Simulation summary

crystal	symmetry	case	method	remark	result	experimental value
K1 Mn1 Te3	#2	-	r2SCAN+rVV10	-	largest atomic moment 3.93 μB; magnetisation 0.00 T; size of the spin polarisation at Fermi level 0.00 %; lead of parallel spins over the best other order -138 meV per magnetic atom	-
layered perovskite distrontium iridium tetroxide	-	-	r2SCAN	-	formation energy -2.19 eV per atom	-
Na3Sc4NbO6N2	R-3m	-	r2SCAN+rVV10	-	bulk modulus 141 GPa	-
Cd6 Cs6 Te11	#26	-	r2SCAN+rVV10	-	density 5.18 g/cm³; energy above competing phases 18 meV/atom; cohesive energy 2.61 eV/atom	-
Bi2 Cd1 Li2 Mg1	#115	-	HSE06	without spin-orbit coupling	calculated band gap 0.35 eV	-
Cl1 S3 Zr2	#166	-	r2SCAN	the magnetic order is undecided	net magnetic moment 0.00 μB per atom	-
K2Na2Sr2Hg2BiSbAs2	Pm	-	r2SCAN	-	bulk modulus 23 GPa	-
La1 Rh1 Si1	#198	-	anisotropic Eliashberg theory in PBEsol	-	superconducting temperature by anisotropic Eliashberg theory 0.0 K	superconducting temperature = 4.35 K (cubic)
HfAl4C4	P-3m1	-	r2SCAN	-	density 5.30 g/cm³; energy above competing phases 15 meV/atom; cohesive energy 6.11 eV/atom	-
Mg5Tl2Ga	I4/mcm	-	r2SCAN	-	calculated band gap 0.00 eV	-
Ge2 K2 Nb1 O10 Ta1	#33	start: r²SCAN	G₀W₀@r2SCAN	-	least direct gap by G0W0 from r2SCAN 6.10 eV; excess of the least direct gap over the band gap by G0W0 from r2SCAN 0.00 eV	-
(11-21) Dy1 In1 Pt1 surface	#189	-	r2SCAN	-	surface energy 1.18 J/m²	-
potassium dithioferrate	#15	-	r2SCAN	-	volume 25.0 Å³ per atom	volume = 24.80 Å³/atom (diffraction)
Ho1 Li1 Mg1 N4 W1	#7	-	r2SCAN	-	hydrostatic piezoelectric coefficient 41.9 pC/N; largest piezoelectric shear coefficient 196.5 pC/N; largest coupling of a shear thickness vibration 65.9 %	-
In3 Li1 Mg2	#123	-	PBEsol	-	density 5.16 g/cm³; energy above competing phases 3 meV/atom; states at Fermi level 0.38 per eV per atom	-
La1 Na1 P4 S12 Sn2	#1	gap: HSE06, wavelength: 1550, thickness: 500	r2SCAN with independent particles and HSE06's gap, at 1550 nm	-	refractive index at 1550 nm, if that lies below the direct gap 2.56; birefringence at 1550 nm, if that lies below the direct gap 0.086	-
B8 Sc3 Ti1	#191	spin-orbit: if heavy	phonons alone in r2SCAN, at 300 K	-	phonon-limited resistivity at 300 K 11.11 μΩ cm; mean free path of electrons at 300 K in r2SCAN, with any correction for spin-orbit coupling 12.6 nm	-
O1 S3 Zr2	#11	-	r2SCAN+rVV10	-	volume 20.4 Å³ per atom	-
antimony(III) telluride	#166	-	HSE06+D3	-	volume 30.4 Å³ per atom	volume = 31.24 Å³/atom (diffraction)
Bi12GeO20	I23	(211) surface	r2SCAN	-	surface energy 0.59 J/m²	-
Ag1 Fe1 O6 Pt2	#12	-	r2SCAN+U	-	bulk modulus 53 GPa	-
Ti3Sn2O10	Cmm2	-	HSE06	-	calculated least direct gap 3.46 eV; calculated band gap with spin-orbit coupling 3.46 eV; density 5.45 g/cm³; energy above competing phases 46 meV/atom	-
Ba1 O8 Pb1 W2	#82	-	r2SCAN+rVV10	-	calculated band gap 4.08 eV	-
I4 Mo1 W1	#36	temperature: 300	r2SCAN+rVV10	-	lattice thermal conductivity in its best direction at 300 K by the Boltzmann equation in r2SCAN 0.89 W/(m K); mean lattice thermal conductivity with one isotope of each element at 300 K by the Boltzmann equation in r2SCAN 0.70 W/(m K); share of the heat-carrying phonons' scattering that is by four-phonon collisions at 300 K by the Boltzmann equation in r2SCAN 8.6 %; free path beyond which half of the heat is carried at 300 K by the Boltzmann equation in r2SCAN 52.9 nm; lattice thermal conductivity along a at 300 K by the Boltzmann equation in r2SCAN 0.40 W/(m K); lattice thermal conductivity along b at 300 K by the Boltzmann equation in r2SCAN 0.83 W/(m K)	-